Compound & Space group & Case & Functional & Volume [Å³/atom] & experimental value \\
\hline
V₃FeO₈ & Cm & - & r²SCAN+U & 11.5 & - \\
Ca(ClO₄)₂·4H₂O & Fddd & - & r²SCAN+D3 & 10.8 & - \\
AlLaAg₂S₄ & I4̄2m & - & r²SCAN & 21.6 & - \\
BaCs₂Ge₄ & P4̄m2 & - & r²SCAN+rVV10 & 36.4 & - \\
ReV₃B₄ & Pmm2 & - & r²SCAN & 9.2 & - \\
YMO & P2₁/m & - & r²SCAN+U & 11.2 & YMnO3 (P63cm): volume 12.41 Å³/atom (293 K, diffraction) \\
KTlTe2 & I-4 & - & r²SCAN+rVV10 & 34.2 & - \\
Be₃Eu₂Li₂F₁₂ & P2₁3 & - & r²SCAN & 11.3 & - \\
HfLu₂O₄S & Cmc2₁ & - & r²SCAN & 13.8 & - \\
VTl₄O₅ & P3 & spin-restricted & r²SCAN & 21.4 & - \\
CoAgCsTe₂ & Cccm & - & r²SCAN+rVV10 & 30.7 & - \\
Al₇Pd₂Re₁₁ & P4/mmm & - & GGA-PBE & 14.4 & - \\
NaMgSO₄F & C2/c & - & HSE & 11.6 & - \\
Ba₂OTe & P4/nmm & - & HSEsol & 31.0 & volume 31.49 Å³/atom (200 K, diffraction) \\
cobalt(III) fluoride & C2/c & - & HSE & 13.0 & CoF3 (R-3c): volume 12.09 Å³/atom (diffraction) \\
iron(II) phosphite & Pmn2₁ & - & r²SCAN+U & 12.5 & - \\
Cr₂MgSiO₆ & P1̄ & - & r²SCAN+U & 10.0 & - \\
magnesium bismuthate & P4₂/mnm & - & r²SCANh & 12.5 & - \\
KCuHgC₃N₃ & R3̄m & - & r²SCAN+rVV10 & 17.8 & - \\
Fe3CoB4 & Pmm2 & - & r²SCAN & 7.9 & - \\
Na₂Si₅B₅₀O₁₈ & P1 & - & r²SCAN+rVV10 & 8.6 & - \\
SrLi₄N₂ & I4₁/amd & - & HSE & 13.7 & - \\
Bi₂SrO₆ & P3̄1m & - & GGA-PBE & 16.6 & volume 15.77 Å³/atom (diffraction) \\
Pd₂La & Fd3̄m & - & GGA-PBE & 20.4 & - \\